We ran GGA-PBEsol on SiO₂ (silicon(IV) oxide) in P6₂22 (biaxial ε∥ = -3%, (0001) plane) and found that its average volume per atom is 13.5 Å³ per atom. When unstrained SiO2 (P6222) is measured, the volume is 13.23 Å³/atom (diffraction).

When zinc-blende Si₀.₅Ge₀.₅ is calculated with GGA-PBE, the average volume per atom is 22.1 Å³ per atom.

We ran DFT-LDA on AuPbAlAs₂ in Pmmm and found that its average volume per atom is 26.6 Å³ per atom.

When B6N5As in Cm (at 4 GPa) is calculated with r²SCAN, the average volume per atom is 7.0 Å³ per atom.

When HgZnS2 in Cm (-1.5% biaxial strain in the (010) plane) is calculated with SevenNet-l3i5 (machine-learned potential), the average volume per atom is 23.2 Å³ per atom.

We ran PET-OMat-S+D3(BJ) (machine-learned potential) on YSc₃InN₅ in Cm (+1.2% uniaxial deformation along [010]) and found that its average volume per atom is 12.2 Å³ per atom.

When MgSnN₂ (magnesium tin nitride) in P3m1 is calculated with GGA-PBEsol, the average volume per atom is 14.0 Å³ per atom.

When Pd₂Au₃Ag₂Si₃ in P2/m is calculated with PET-OMat-S (machine-learned potential), the average volume per atom is 17.2 Å³ per atom.

We ran GFN1-xTB (tight binding) on TaTi₄C₅ in R-3m and found that its average volume per atom is 9.4 Å³ per atom.

When Na₃H₆TaO₇ in R3 (biaxial ε∥ = +2.4%, (0001) plane) is calculated with GGA-PBE, the average volume per atom is 10.7 Å³ per atom.

When B3 aluminum monophosphide is calculated with DFT-LDA, the average volume per atom is 20.0 Å³ per atom.

We ran PET-OMAD-S (machine-learned potential) on CuZr₂ in C2/m (biaxial ε∥ = -3.6%, (010) plane) and found that its average volume per atom is 18.3 Å³ per atom. In the lab, unstrained CuZr2 (I4/mmm) shows a volume of 19.33 Å³/atom (diffraction).

We ran r²SCAN on NbRe₂ in P-3m1 and found that its average volume per atom is 15.9 Å³ per atom.

We ran PET-OMat-S (machine-learned potential) on α-strontium disilicide (biaxial ε∥ = -4.5%, (111) plane) and found that its average volume per atom is 22.3 Å³ per atom. In experiments on unstrained SrSi2 (P4132), the volume is 23.26 Å³/atom (diffraction).

We ran PET-OMat-S (machine-learned potential) on ordered Sn₀.₆Si₀.₄ in R3m and found that its average volume per atom is 29.6 Å³ per atom.

We ran GGA-PBEsol on TiWTe₈ in P422 and found that its average volume per atom is 28.0 Å³ per atom.

We ran SevenNet-l3i5 (machine-learned potential) on SiNb₂N₃ in P-3m1 (biaxial ε∥ = -3.6%, (0001) plane) and found that its average volume per atom is 9.3 Å³ per atom.

We ran PBE+D3(BJ) on W₂Mo₂S₅Se₃ in Pm (+1.2% uniaxial deformation along [100]) and found that its average volume per atom is 18.5 Å³ per atom.

When chromium aluminium carbide MAX phase in P6₃/mmc (P = 3 GPa) is calculated with DFT-LDA, the average volume per atom is 10.4 Å³ per atom.

We ran PET-OMAD-S (machine-learned potential) on KLaHf₂Se₆ in P4/mmm (P = 8 GPa) and found that its average volume per atom is 24.7 Å³ per atom.

We ran MACE-MPA-0 (machine-learned potential) on orthorhombic lanthanum scandium oxide (biaxial ε∥ = -2.4%, (001) plane) and found that its average volume per atom is 13.1 Å³ per atom. In the lab, unstrained LaScO3 (Pnma) shows a volume of 13.31 Å³/atom (diffraction).

We ran PET-OMat-S (machine-learned potential) on ordered Nb₀.₅Ta₀.₅Al₅ in P312 and found that its average volume per atom is 16.3 Å³ per atom.

We ran PET-OMAD-S (machine-learned potential) on ordered W₀.₇₅Mo₀.₂₅O₃ in R-3 and found that its average volume per atom is 13.7 Å³ per atom.

We ran MACE-MPA-0 (machine-learned potential) on ordered PbS₀.₅Se₀.₅ in C2/m and found that its average volume per atom is 28.7 Å³ per atom.

We ran rigid-ion Morse (force field) on ordered Mg₀.₃₇₅Zn₀.₆₂₅O in Pm and found that its average volume per atom is 11.8 Å³ per atom.

When TiAl (titanium monoaluminide) in P-6m2 is calculated with MEAM (force field), the average volume per atom is 16.8 Å³ per atom.

We ran PET-MAD-S 1.6 (machine-learned potential) on Nb₂CSi in Pmmn (P = 3 GPa) and found that its average volume per atom is 13.8 Å³ per atom.

We ran GGA-PBEsol on LuYIn4Ga2 in Pmm2 (+1% biaxial strain in the (001) plane) and found that its average volume per atom is 21.9 Å³ per atom.

We ran GGA-PBEsol on monoclinic disodium carbonate (biaxial ε∥ = -1.5%, (001) plane) and found that its average volume per atom is 11.3 Å³ per atom. Experimentally, unstrained Na2CO3 (C2/m) has a volume of 11.39 Å³/atom (110 K, diffraction).

When Ge2BiGaTe5 in R3m (at 3 GPa) is calculated with DFT-LDA, the average volume per atom is 26.3 Å³ per atom.

When hcp metallic silver is calculated with WC, the average volume per atom is 16.9 Å³ per atom. As measured, Ag (P63/mmc) has a volume of 17.81 Å³/atom (diffraction).

We ran PET-MAD-S 1.6 (machine-learned potential) on Hf₂NbC₂N in I4mm and found that its average volume per atom is 11.8 Å³ per atom.